DFT results

crystal & symmetry & system & theory & remark & highest zone-center phonon [cm⁻¹] & lab value \\
\hline
rhombohedral Al$_5$P$_3$NSb & R3m & - & r²SCAN & without LO-TO splitting & 686 & - \\
monoclinic Pb$_2$ZrSnO$_7$ & C2 & - & GGA-PBEsol & without LO-TO splitting & 657 & - \\
β-indium(II) selenide & - & - & HSE06+D3 & without LO-TO splitting & 230 & highest zone-centre phonon 227 cm⁻¹ (micro-Raman at room temperature) \\
rhombohedral Ga$_2$In$_5$P$_5$As$_2$ & R3m & ε$_{biax}$ = +1.5% in the (0001) plane, all other strains zero & PET-MAD-S 1.6 (machine-learned potential) & without LO-TO splitting & 351 & - \\
hexagonal PbHgSSe & P6$_3$mc & - & LDA & without LO-TO splitting & 230 & - \\
monoclinic strontium metaniobate & C2/m & - & SevenNet-0 (machine-learned potential) & without LO-TO splitting & 818 & - \\
Cd5S4Se & R3m & at 2 GPa & GGA-PBEsol & without LO-TO splitting & 306 & - \\
trigonal ZrHf$_2$S$_3$Te$_3$ & P3m1 & - & rVV10 & without LO-TO splitting & 298 & - \\